Calculated properties

According to optPBE-vdW, Ca2Pd2Zn in C2/m has a cell volume per atom of 22 Å^3/atom.

According to PET-MAD-S 1.6 (machine-learned potential), CdTl<sub>2</sub>GeS<sub>4</sub> in I-42m has a cell volume per atom of 25 Å^3/atom.

According to DFT (LDA), the Mg-Lu-Al compound MgLu<sub>2</sub>Al<sub>7</sub> in P-4m2 has a cell volume per atom of 19 Å^3/atom.

According to DFT (r2SCAN), the Zr-Ga-In-Al compound ZrGaInAl in Pmmm has a cell volume per atom of 19 Å^3/atom.

According to r²SCAN+D3(BJ), magnesium tin selenide (Mg<sub>3</sub>SnSe<sub>4</sub>) in I-42m has a cell volume per atom of 29 Å^3/atom.

At the PET-OMAD-S (machine-learned potential) level, Ga<sub>3</sub>AlP<sub>2</sub>N<sub>2</sub> in I4/mmm shows a cell volume per atom of 13 Å^3/atom.

According to HISS+SOC, NbAs in I41md (-1.2% biaxial strain in the (100) plane) has a cell volume per atom of 17 Å^3/atom. Experimentally, unstrained NbAs (I41md) has a volume of 17.39 Å³/atom (diffraction).

According to MACE-MPA-0 (machine-learned potential), vanadium digermanide in P6<sub>2</sub>22 has a cell volume per atom of 15 Å^3/atom.

According to rVV10, black elemental phosphorus has a cell volume per atom of 20 Å^3/atom. In experiments on it, the volume is 19.03 Å³/atom (293 K, diffraction).

At the MS0 level, beryllium zinc telluride (BeZnTe<sub>2</sub>) in P-4m2 shows a cell volume per atom of 25 Å^3/atom.

According to GAM, the Hf-Ti-Ga compound HfTi<sub>2</sub>Ga in Pmmm has a cell volume per atom of 18 Å^3/atom.

According to OFR2, the Ti-Ag-In-Sn compound TiAgInSn in Pmmm has a cell volume per atom of 19 Å^3/atom.

At the DFT (LDA) level, the Ta-Ir-Rh-In compound TaIrRhIn in I-4m2 shows a cell volume per atom of 16 Å^3/atom.

According to N12, stannite-type SnHgCu<sub>2</sub>Se<sub>4</sub> (+1.5% [110] uniaxial strain) has a cell volume per atom of 25 Å^3/atom. Experimentally, unstrained SnHgCu2Se4 (I-42m) has a volume of 24.25 Å³/atom (diffraction).

At the rVV10 level, chromium gallium telluride (CrGa<sub>2</sub>Te<sub>4</sub>) in P-3m1 shows a cell volume per atom of 31 Å^3/atom.

According to r²SCAN+SOC, Nb<sub>6</sub>C<sub>2</sub>ON<sub>3</sub> in Cm (-2.4% equibiaxial strain in (001)) has a cell volume per atom of 11 Å^3/atom.